First-principles data

1. MoSeTe [P63mc], sheet, 1 layer: LDA formation energy per atom -0.36 eV/atom
2. M'-type TaYO₄: GGA-PBEsol formation energy per atom -3.37 eV/atom [lab value: formation enthalpy -2067 kJ/mol (M' monoclinic, powder, 298 K, oxide melt solution calorimetry with literature oxide enthalpies)]
3. NiBi2 [C2/m], (001) surface, 21.8 Å film: LDA vacuum work function 4.19 eV
4. Al₂GaIn₃P₆ [P3m1, No. 156], substitutional Sn on the P site (Sn_P) (site 4 of 6), 4.17% Sn-doped: GGA-PBEsol lattice parameter a 4.010 Å, lattice constant c 19.90 Å, doped-site bond distance d_avg, averaged over the 4 nearest neighbours 2.697 Å, relative change in mean atomic volume 1.240 %